DFT results

A freestanding sheet of orthorhombic NiSnO2Cl2 (space group Pmm2) (2-layer-thick film) was studied in rev-vdW-DF2 (remark: doubtful), where its vacuum work function equals 4.77 eV.
monoclinic InCu3O2(100) (space group P2) (9.1 Å thick film) was studied in PBEsol, where its vacuum work function equals 3.97 eV.
Within PBE, a (100) film of Ta3Ga2 (about 10 Å thick) is found to have a vacuum work function of 4.07 eV.
hexagonal TiCo6Ge6(10-11) (space group P6/mmm) (3.8 Å thick film) was studied in LDA, where its vacuum work function equals 4.58 eV.
Within PBE, orthorhombic HfNbC2(010) (space group Pmmn) (4.6 Å thick film) is found to have a vacuum work function of 3.26 eV.
Within PBE, hexagonal TaW2N3(10-10) (space group P-62m) (8.6 Å thick film) is found to have a vacuum work function of 4.65 eV.
Within PBEsol, trigonal Ni2In3(0001) (space group P-3m1) (21.5 Å thick film) is found to have a vacuum work function of 4.23 eV.
Within rev-vdW-DF2, monoclinic Co2Cu(001) (space group P2/m) (12.1 Å thick film) is found to have a vacuum work function of 5.17 eV.
orthorhombic HfTiSi(001) (space group Cmcm) (10.7 Å thick film) was studied in PBEsol, where its vacuum work function equals 3.92 eV.
A (001)-oriented surface of Au (gold) (22.4 Å thick film) was studied in PBEsol, where its vacuum work function equals 5.23 eV. As measured, it has a work function of 5.47 eV (fcc, single crystal, (001) face).
The (10-11) surface of trigonal Te (space group P3121) (16.0 Å film) was studied in PBEsol, where its vacuum work function equals 4.55 eV. In the lab, Te (A8, P3121) shows a work function of 4.73 eV (thermionic).
Within PBE, monoclinic CoNiGeSi(001) (space group P2_1/m) (5.8 Å thick film) is found to have a vacuum work function of 4.36 eV.
Within LDA, a freestanding sheet of rhombohedral TaTe2 (tantalum(IV) telluride) (space group R-3m) (2-layer-thick film) is found to have a vacuum work function of 4.70 eV.
Within PBEsol, a (111)-cut slab of NiCu2 (thickness: approx. 13 Å) is found to have a vacuum work function of 5.14 eV.
Within PBE+rVV10L, the (010) surface of Mo2AsP (space group Pmc21) (19.2 Å film) is found to have a vacuum work function of 3.64 eV.
Within BLYP, rock-salt scandium monosulphide(110) (space group Fm-3m) (14.6 Å thick film) is found to have a vacuum work function of 2.54 eV.
Within vdW-DF-cx, the (001) surface of Fe (space group Fm-3m) (3.4 Å film) is found to have a vacuum work function of 4.63 eV. Experiment gives Fe (Im-3m) a work function of 4.67 eV ((001) face).
orthorhombic Pb3SSe2(001) (space group Immm) (6.4 Å thick film) was studied in PBEsol, where its vacuum work function equals 4.46 eV.
Within PBE, L12 PdCu3(111) (4.3 Å thick film) is found to have a vacuum work function of 4.94 eV.
Within vdW-DF-cx, tetragonal CoCuAl2(110) (space group P4/mmm) (8.2 Å thick film) is found to have a vacuum work function of 4.83 eV.
A (100) film of GeTe (about 12 Å thick, with Cd for the outermost Ge) was studied in LDA, where its vacuum work function equals 4.85 eV.
trigonal SnPbGe2(11-20) (space group P3m1) (6.7 Å thick film) was studied in PBE+D3, where its vacuum work function equals 4.69 eV.
monoclinic CuSn4AuBi4(100) (space group C2) (13.2 Å thick film) was studied in PBE+D3(BJ), where its vacuum work function equals 4.10 eV.
The (010) surface of TaNb2CN2 (space group Immm) (8.8 Å film) was studied in PBE, where its vacuum work function equals 3.36 eV.